Computed values

Calculations on monoclinic NaReN2 (sodium rhenium nitride) [P2_1/m] with DFT-HSE06 yield a calculated energy band gap of 0.00 eV.
Calculations on hexagonal LuI3 (lutetium(III) iodide) [P6_3/mmc] with r2SCAN+D4 yield a ρ of 4.73 g/cm³ and an E_hull (compound itself excluded from the hull) of 124 meV per atom. Measurements on LuI3 (BiI3 type, R-3) find a density of 5.6 g/cm³ (single crystal).
With DFT-r2SCAN, we obtain for orthorhombic YBO2Se [Cmc2_1] a modulus of rigidity of 19 GPa and a modulus of elasticity in tension of 51 GPa.
With DFT-r2SCAN, we obtain for hexagonal Th5Si3 (thorium silicide) [P6_3/mcm] a heat of formation of -0.56 eV/atom.
Calculations on wurtzite boron phosphide [P6_3mc] with PBEsol, at 300 K with vibrations yield a mean atomic volume at room temperature from the PBEsol functional with lattice vibrations of 11.65 A^3/atom. In the lab, BP (F-43m) shows a volume of 11.77 Å³/atom (diffraction).
Calculations on monoclinic GaCrS2 (gallium chromium sulfide) [Cm] with r2SCAN+rVV10 yield a heat of formation of -0.71 eV/atom.
With DFT-r2SCAN, we obtain for TiP-type HfAs an electrical resistivity at 300 K of 36.3 micro-ohm cm.
Calculations on monoclinic RbSn2F5 (rubidium tin fluoride) [Cm] with DFT-HSE06 yield a calculated smallest direct band-gap energy Eg,dir of 3.34 eV.